First-principles data

- Fe5Si (space group P-3m1, #164): PBEsol net magnetic moment 1.6 μB/atom
- Pd4NiPt4 (space group I4/mmm): PBEsol net magnetic moment 0.3 μB/atom
- Fe2Co (001) surface (space group Fmmm, #69), 11.9 Å thick film: LDA net magnetic moment 2.4 μB/atom
- Y2CoAl (space group P4/mmm, #123): WC net magnetic moment 0.2 μB/atom
- Mg2Sc2MnS6 (space group C2/m), (110) surface, 15.7 Å film: r2SCAN net magnetic moment 0.5 μB/atom
- Ag2PdCoF6 (space group P-1, #2): PBEsol+U net magnetic moment 0.3 μB/atom
- PtNi2, (010) film, about 11 Å thick: HSE06 (remark: doubtful: the cells may be in different spin or electronic states, so their differences needn't come from the stated change) net magnetic moment 0.8 μB/atom
- Co2Si (space group Pnma), (110) surface, 4.4 Å film: r2SCAN net magnetic moment 0.9 μB/atom
- MnPbTeO6 (11-20) surface (space group P312, #149), 5.1 Å thick film: HLE16 (remark: not the ground state) net magnetic moment 0.3 μB/atom
- Ni4Cu3 (space group I4/mmm), (100) surface, 4.9 Å film: r2SCAN net magnetic moment 0.4 μB/atom
- PuSb (space group Fm-3m, #225): MGGAC net magnetic moment 2.5 μB/atom; vs lab value: saturation moment per atom 0.34 μB (single crystal, 5 K, SQUID magnetization)
- MgCd2CuO4 (space group Cmmm, #65): PBEsol net magnetic moment 0.1 μB/atom
- MnPtCu2 (space group I4/mmm, #139): PBEsol net magnetic moment 1.0 μB/atom
- TlCrOsO6 (11-20) surface (space group P312, #149), 10.2 Å thick film: HSE06 net magnetic moment 0.2 μB/atom
- BaMnN3 (space group Cmcm), (100) surface, 6.2 Å film: HSE06 (remark: doubtful: the cells may differ in a second way, such as a distortion that only some of them made, so their differences needn't come from the stated change) net magnetic moment 0.2 μB/atom
- L12 PtNi3 (space group Pm-3m, #221): LDA net magnetic moment 0.5 μB/atom; vs lab value: saturation moment per atom 0.415 μB (Cu3Au type, 0 K, ordered state)